DFT results

Compound, Symmetry, Case, Method, Remark, Result, measured
trigonal Ti2C, "P-3m1, #164", "neutral C self-interstitial (C_i), supercell of 27 atoms", HSE06, -, density of electronic states g(E) within roughly 0.4 eV on either side of the Fermi level 0.439 states/eV per atom, -
Au4Al, Cmmm, -, optB86b-vdW, -, density of electronic states g(E) within roughly 0.2 eV on either side of the Fermi level 0.289 states/eV per atom, -
triclinic MgCdCoAs2O8, "P1, #1", -, HSE06, -, magnetization M 0.23 μB per atom, -
monoclinic ordered GaSe0.75S0.25, "C2/m, #12", "P substituting for S (P_S), 1 out of 4", r²SCAN+D3(BJ), "doubtful: the moment doesn't fit the electron count, so bands are partly filled on this k-mesh", total spin magnetic moment of the cell 0.562 μB; largest local spin magnetic moment μ_spin 0.136 μB, -
rhombohedral CsLuTe2, "R-3m, #166", "neutral Cs vacancy (V_Cs), 28-atom supercell, referenced to the pure elements", r²SCAN+D4, doubtful, formation energy E_f 2.62 eV, -
Nb8Rh, I4/mmm, -, PBEsol, without LO-TO splitting, highest Γ-point phonon frequency 229 cm^-1, -
rhombohedral CaPtZn2(11-20) surface, "R3m, #160", 6.5 Å thick, PBEsol, -, theoretical energy gap 0.00 eV, -
tetragonal ZrMn2B2(100) surface, "I4/mmm, #139", 11.8 Å thick, LDA, -, magnetization M 0.59 μB per atom, -
h-BN, -, "two-dimensional (2D) nanosheet, 1 monolayer", HSEsol, -, theoretical minimum direct band gap 6.059 eV, "BN (hexagonal (layered), P63/mmc): smallest direct gap = 6.42 eV (film, 300 K, photocurrent excitation spectroscopy)"
cubic CsLiSeO4(110) surface, "F-43m, #216", 5.8 Å thick, r²SCAN+rVV10, -, surface energy per unit area 0.29 J/m^2, -
Mg2Cd3S4Te, I-4m2, "Ag substituting for Cd (next to 4 S), 1 in 15", HSE06, "doubtful: the k-mesh, or the interpolation on it, may be too coarse", theoretical largest gap near E_F 1.597 eV; total spin magnetic moment of the cell 1 μB, -
monoclinic ordered Ga0.5Al0.5As0.75Sb0.25, "Cm, #8", -, r2SCAN, -, atomic volume 24.4 Å^3/atom, -
Mg2HfGa5, I4/mmm, "(100) surface, 6.0 Å film", HISS, -, E_vac − E_F 4.10 eV, -
trigonal W2CrS4Se2, "P3m1, #156", "neutral S vacancy (V_S) (site 3 of 4), supercell of 36 atoms", r²SCAN+rVV10, "doubtful: the cells may be in different spin or electronic states, so their differences needn't come from the stated change", total spin magnetic moment of the cell 8 μB; largest local spin magnetic moment μ_spin 2.353 μB, -
MgIn2Se4, Fd-3m, "Sb substituting for Se, 3.12% Sb", r2SCAN, doubtful: this method may have relaxed the cell to another structure than the given one, theoretical largest gap near E_F 0.494 eV; theoretical E_gap (HOMO-LUMO) 0.180 eV, -
rhombohedral ordered MgGa0.5Al1.5O4, "R3m, #160", "P substituting for O (P_O) (next to 3 Al and 1 Mg), 1 out of 32", HSE06, -, theoretical E_gap (HOMO-LUMO) 0.701 eV; total spin magnetic moment of the cell 1 μB; largest local spin magnetic moment μ_spin 0.331 μB, -
tetragonal Co2NiAg, "P4/mmm, #123", "Pd substituting for Ni (Pd_Ni), 1 out of 8", PBEsol, -, substitution energy E_sub -0.05 eV, -
trigonal Cd2Zn4S3Se3, "P3m1, #156", "neutral Zn self-interstitial (Zn_i), supercell of 48 atoms", r²SCAN+D4, -, theoretical E_gap (HOMO-LUMO) 0.000 eV, -
Zr2AlN, P63/mmc, -, HSEsol, -, theoretical energy gap 0.00 eV, -
orthorhombic ordered Ta0.5Nb0.5Mo(010) surface, "Cmm2, #35", 6.9 Å thick, MACE-MPA-0 (machine-learned potential), -, surface energy per unit area 2.54 J/m^2, -
monoclinic Ag5Cu(010) surface, "Cm, #8", 8.5 Å thick, HSE06, -, E_vac − E_F 4.01 eV, -
monoclinic LaZnAl(110) surface, "C2/m, #12", 7.9 Å thick, r2SCAN, -, density of electronic states g(E) within roughly 0.2 eV on either side of the Fermi level 0.746 states/eV per atom, -
trigonal ordered Ba0.5Sr0.5ZnSi0.5Sn0.5, "P3m1, #156", "neutral Zn vacancy (V_Zn) (next to 3 Sn), 24-atom supercell, referenced to the pure elements", r²SCAN+SOC, doubtful: it includes the strain energy of another functional's geometry, formation energy E_f 0.94 eV, -
trigonal Mn9SiGe2, "P-3m1, #164", -, PBEsol, -, Poisson's ratio ν_H in the Hill approximation 0.352; polycrystalline longitudinal elastic wave velocity v_l 6.321 km s⁻¹; polycrystalline transverse sound velocity 3.020 km s⁻¹; Debye temperature from elastic constants 449.1 K, -
trigonal Ba3MnNb2O9, "P-3m1, #164", "neutral Nb vacancy (V_Nb), supercell of 30 atoms", r2SCAN, -, mean radial displacement of the defect's first coordination shell (positive outward) 0.340 angstrom; largest atomic shift in the host crystal 0.483 angstrom, -
Ta2NbMoSe8, P-6m2, "In substituting for Nb, 1 in 4", BEEF-vdW, doubtful: it includes the strain energy of another functional's geometry, substitution energy E_sub 3.33 eV, -
MgBe5NiO8, Immm, -, r2SCAN, -, electron effective mass 0.90 m_e, -
RhAlCl6, -, two-dimensional (2D) nanosheet, r2SCAN, -, lattice parameter a 5.977 angstrom; thickness t measured between outermost atomic centres 2.643 angstrom, -
tetragonal FeIr4Al3, "P4/mmm, #123", -, r2SCAN, -, density of electronic states g(E) within roughly 0.4 eV on either side of the Fermi level 0.476 states/eV per atom; spin polarisation in the vicinity of the Fermi level -42.04 %; largest local spin magnetic moment μ_spin 3.446 μB, -
LiGaSi2O6 clinopyroxene(001) surface, "C2/c, #15", 5.0 Å thick, HSE06, -, surface energy per unit area 1.34 J/m^2, -
trigonal In2Al4P3Sb3, "P3m1, #156", "Cd substituting for In (Cd_In) (next to 3 P and 1 Sb), 1 out of 8", HSE06, doubtful, total spin magnetic moment of the cell 0.000 μB; largest local spin magnetic moment μ_spin 0.000 μB, -
Sc2ZnAl3, Pmm2, "neutral Zn vacancy, 36-atom cell, from the pure elements", LDA, doubtful: it includes the strain energy of another functional's geometry, formation energy E_f 1.81 eV, -